With PBE, we obtain for HgAgO (space group F-43m) a density ρ of 10.39 g cm⁻³, an avg. NN distance r_NN of 2.563 Å, an a-axis lattice constant of 5.919 Å and an average nearest-neighbor distance at the 4-coordinate Hg site of 2.563 Å.
With PBE, we obtain for CdMn3Te4 (space group P-3m1) (opposite spins on successive (10-10) layers) a density ρ of 6.487 g cm⁻³ and an avg. NN distance r_NN of 2.890 Å.
With PBE, we obtain for fluorite TiO2 a density ρ of 4.701 g cm⁻³, an avg. NN distance r_NN of 2.093 Å, an a-axis lattice constant of 4.832 Å and an average nearest-neighbor distance at the 8-coordinate Ti site of 2.093 Å. As measured, TiO2 (rutile, P42/mnm) has a density of 4.24 g/cm³ (specific gravity).
With PBE, we obtain for CuAlTe2 (space group I-42d) a density ρ of 5.102 g cm⁻³, an avg. NN distance r_NN of 2.619 Å, an a-axis lattice constant of 6.096 Å, a length of lattice vector c of 12.11 Å and an average nearest-neighbor distance at the 4-coordinate Te site of 2.634 Å. As measured, it has a density of 5.5 g/cm³ (chalcopyrite) and a = 5.976, c = 11.8 Å (chalcopyrite, 298 K).
With PBEsol, we obtain for VNbO4 (space group I-4m2) a density ρ of 4.811 g cm⁻³, an avg. NN distance r_NN of 1.969 Å, an a-axis lattice constant of 3.856 Å, a length of lattice vector c of 9.647 Å and an average nearest-neighbor distance at the 6-coordinate V site of 1.988 Å.
With PBE, we obtain for bcc Cs a density ρ of 1.887 g cm⁻³, an avg. NN distance r_NN of 5.336 Å, an a-axis lattice constant of 6.162 Å and an average nearest-neighbor distance at the 8-coordinate Cs site of 5.336 Å. As measured, it has a density of 1.87 g/cm³ (293 K) and a = 6.13 Å (bcc, 263 K).
With PBE, we obtain for Cs2AuInBr6 (space group I4/mmm) a density ρ of 4.620 g cm⁻³, an avg. NN distance r_NN of 2.875 Å, an a-axis lattice constant of 8.330 Å, a length of lattice vector c of 10.95 Å and an average nearest-neighbor distance at the 6-coordinate Au site of 2.979 Å.
With PBE, we obtain for Cr2HfCN2 (space group I4/mmm) (remark: not the ground state) a density ρ of 8.650 g cm⁻³, an avg. NN distance r_NN of 2.052 Å, an a-axis lattice constant of 3.124 Å, a length of lattice vector c of 12.69 Å and an average nearest-neighbor distance at the 6-coordinate Cr site of 2.162 Å.
With PBEsol, we obtain for LiPdGa2 (space group Fm-3m) (+1.6% biaxial strain in the (001) plane) a density ρ of 7.356 g cm⁻³, an avg. NN distance r_NN of 2.647 Å, a shortest bond length from Pd to its first coordination sphere of 2.647 Å, a longest Pd–X distance (X = first-shell neighbor) of 2.647 Å and a strain along the (001) plane normal of -2.248 %.
Calculations on C15 CaPt2 with r2SCAN yield a density ρ of 12.71 g cm⁻³, an avg. NN distance r_NN of 2.864 Å, an a-axis lattice constant of 7.660 Å and an average nearest-neighbor distance at the 6-coordinate Pt site of 2.708 Å. When CaPt2 (Fd-3m) is measured, a = 7.625 Å (MgCu2 type).
With PBE, we obtain for Cs4TiSnI12 (space group R-3m) a density ρ of 4.330 g cm⁻³, an avg. NN distance r_NN of 3.147 Å, an a-axis lattice constant of 8.458 Å, a length of lattice vector c of 41.24 Å and an average nearest-neighbor distance at the 6-coordinate Ti site of 2.779 Å.
Calculations on Ba2SrSnH8 (space group P4mm) with PBE+D3(BJ) yield a density ρ of 4.434 g cm⁻³, an avg. NN distance r_NN of 2.296 Å, an a-axis lattice constant of 4.328 Å, a length of lattice vector c of 9.776 Å and an average nearest-neighbor distance at the 5-coordinate Sr site of 2.356 Å.
Calculations on AlZrN2 (space group R-3m) with PBEsol yield a density ρ of 5.985 g cm⁻³, an avg. NN distance r_NN of 2.121 Å, an a-axis lattice constant of 3.028 Å, a length of lattice vector c of 15.33 Å and an average nearest-neighbor distance at the 6-coordinate Zr site of 2.267 Å.
Calculations on InBi (space group Fm-3m) with PBEsol yield a density ρ of 8.995 g cm⁻³, an avg. NN distance r_NN of 3.103 Å, an a-axis lattice constant of 6.207 Å and an average nearest-neighbor distance at the 6-coordinate Bi site of 3.103 Å.
With rVV10, we obtain for GeBi3GaTe7 (space group P3m1) a density ρ of 6.927 g cm⁻³, an avg. NN distance r_NN of 3.061 Å, an a-axis lattice constant of 4.387 Å, a length of lattice vector c of 23.91 Å and an average nearest-neighbor distance at the 6-coordinate Ga site of 3.027 Å.
Calculations on Sc2InGaO6 (space group R32) (R32 configuration, 100% heteroatomic pairs) with PBE yield a density ρ of 5.182 g cm⁻³, an avg. NN distance r_NN of 2.062 Å, an a-axis lattice constant of 5.337 Å and a length of lattice vector c of 28.88 Å.
Calculations on Sc2ZrGeO7 (space group Cmc21) with PBE yield a density ρ of 4.520 g cm⁻³, an avg. NN distance r_NN of 1.955 Å, an a-axis lattice constant of 3.527 Å, a lattice parameter b of 28.93 Å, a length of lattice vector c of 5.268 Å and an average nearest-neighbor distance at the 5-coordinate Zr site of 2.077 Å.
Calculations on EuC6 (space group P63/mmc) with PBEsol yield a density ρ of 4.942 g cm⁻³, an avg. NN distance r_NN of 1.624 Å, an a-axis lattice constant of 4.315 Å, a length of lattice vector c of 9.337 Å and an average nearest-neighbor distance at the 12-coordinate Eu site of 2.742 Å. When it is measured, a = 4.319, c = 9.761 Å (powder X-ray diffraction).
Calculations on RbMgNdHg (space group F-43m) with PBEsol (remark: not the ground state) yield a density ρ of 5.776 g cm⁻³, an avg. NN distance r_NN of 3.488 Å, an a-axis lattice constant of 8.056 Å and an average nearest-neighbor distance at the 8-coordinate Rb site of 3.488 Å.
With rev-vdW-DF2, we obtain for Ti4SSeTe6 (space group P3m1) a density ρ of 5.800 g cm⁻³, an avg. NN distance r_NN of 2.694 Å, an a-axis lattice constant of 3.656 Å, a length of lattice vector c of 26.42 Å and an average nearest-neighbor distance at the 6-coordinate Ti site of 2.721 Å.
Calculations on La2CF (space group R-3m) with PBEsol yield a density ρ of 6.787 g cm⁻³, an avg. NN distance r_NN of 2.632 Å, an a-axis lattice constant of 3.762 Å, a length of lattice vector c of 18.49 Å and an average nearest-neighbor distance at the 6-coordinate F site of 2.731 Å.
With PBEsol, we obtain for Fe2RhPt3Ni2 (space group Cmmm) a density ρ of 14.65 g cm⁻³, an avg. NN distance r_NN of 2.605 Å, an a-axis lattice constant of 7.217 Å, a lattice parameter b of 7.625 Å, a length of lattice vector c of 3.779 Å and an average nearest-neighbor distance at the 12-coordinate Rh site of 2.632 Å.
Calculations on K3NaCrCl6 (space group R-3m) with r2SCAN yield a density ρ of 2.123 g cm⁻³, an avg. NN distance r_NN of 2.703 Å, an a-axis lattice constant of 12.71 Å, a length of lattice vector c of 6.789 Å and an average nearest-neighbor distance at the 6-coordinate Cr site of 2.524 Å.
Calculations on Cs2LiSbI6 (space group P4/mmm) with LDA yield a density ρ of 4.814 g cm⁻³, an avg. NN distance r_NN of 3.086 Å, an a-axis lattice constant of 5.817 Å, a length of lattice vector c of 11.78 Å and an average nearest-neighbor distance at the 2-coordinate I site of 2.921 Å.
With PBEsol, we obtain for Mg (space group C2/m) a density ρ of 1.790 g cm⁻³, an avg. NN distance r_NN of 3.149 Å, an a-axis lattice constant of 5.523 Å, a lattice parameter b of 3.149 Å, a length of lattice vector c of 8.005 Å and a lattice angle β of the conventional cell of 103.7 deg. Experiment gives Mg (P63/mmc) a density of 1.738 g/cm³ (near STP).
With PBEsol, we obtain for FeCo2Mn (space group C2/m) a density ρ of 8.690 g cm⁻³, an avg. NN distance r_NN of 2.414 Å, an a-axis lattice constant of 4.866 Å, a lattice parameter b of 7.901 Å, a length of lattice vector c of 2.424 Å and a lattice angle β of the conventional cell of 110.3 deg.
With PBEsol, we obtain for Ga2AlN2Sb (space group P3m1) a density ρ of 5.588 g cm⁻³, an avg. NN distance r_NN of 2.056 Å, an a-axis lattice constant of 3.127 Å, a length of lattice vector c of 11.10 Å and an average nearest-neighbor distance at the 4-coordinate N site of 1.924 Å.
Calculations on Ba2TiSnO6 (space group Fm-3m) (ε_biax = +1.5% in the (110) plane) with PBE yield a density ρ of 6.343 g cm⁻³, an avg. NN distance r_NN of 2.192 Å, a shortest bond length from Ti to its first coordination sphere of 2.001 Å, a longest Ti–X distance (X = first-shell neighbor) of 2.028 Å and a strain along the (110) plane normal of -0.886 %.
Calculations on Li4ZrCO6 (space group C2) with r2SCAN yield a density ρ of 2.880 g cm⁻³, an avg. NN distance r_NN of 1.688 Å, an a-axis lattice constant of 10.20 Å, a lattice parameter b of 5.324 Å, a length of lattice vector c of 5.861 Å and a lattice angle β of the conventional cell of 124.7 deg.
With PBE+D3(BJ), we obtain for InS (space group P63/mmc) a density ρ of 4.628 g cm⁻³, an avg. NN distance r_NN of 2.533 Å, an a-axis lattice constant of 3.878 Å, a length of lattice vector c of 16.18 Å and an average nearest-neighbor distance at the 3-coordinate S site of 2.533 Å. As measured, InS (orthorhombic, Pnnm) has a density of 5.2 g/cm³ (298 K).
Calculations on rock-salt LaAs (space group Fm-3m) with PBEsol yield a density ρ of 6.216 g cm⁻³, an avg. NN distance r_NN of 3.057 Å, an a-axis lattice constant of 6.114 Å and an average nearest-neighbor distance at the 6-coordinate La site of 3.057 Å. As measured, it has a = 6.13 Å (NaCl type (B1)).
With PBEsol, we obtain for AgPd2Sn (space group F-43m) a density ρ of 11.13 g cm⁻³, an avg. NN distance r_NN of 2.772 Å, an a-axis lattice constant of 6.401 Å and an average nearest-neighbor distance at the 8-coordinate Pd site of 2.772 Å.